- Li₄Tm₃ScSe₈ [R3̄m]: r2SCAN meta-GGA dNN(Sc–Se) 2.74 Å, dNN(Li–Se) 2.80 Å, dNN(Tm–Se) 2.80 Å
- PdCu₃Au₂ [Cmmm]: r2SCAN meta-GGA DOS at EF with SOC 0.26 per eV per atom
- C₆H₁₃NO₄ [P2/c]: r²SCAN+rVV10 Vzz at the N nucleus -2.30 ×10²¹ V/m², nitrogen electric field gradient (EFG) asymmetry parameter 0.85, unsigned quadrupole coupling constant (QCC) of N 1.14 MHz, frequency of the uppermost N NQR line 1.09 MHz
- Tl₂UPu₂S₆ [C2/m]: HSE06 hybrid DFT theoretical Eg^dir 2.06 eV
- Li2ZnGe [P63/mmc]: r2SCAN meta-GGA volume 16 Å³/atom; vs experiment: Li2ZnGe (F-43m): volume = 14.28 Å³/atom (diffraction)
- ScMn₆Sn₆ [P6/mmm]: r2SCAN meta-GGA incompressibility 65 GPa
- NaAuBr₄·2H₂O [Pnma]: r²SCAN+rVV10 density-of-states mass md* for holes 7.8 m_e, Nv at room temperature 5.4e+20 cm⁻³, splitting of the top two valence bands 0.00 eV
- Mn₂PdAu₃ [Cmmm]: r2SCAN meta-GGA magnetic moment per atom 0.0 μ_B/atom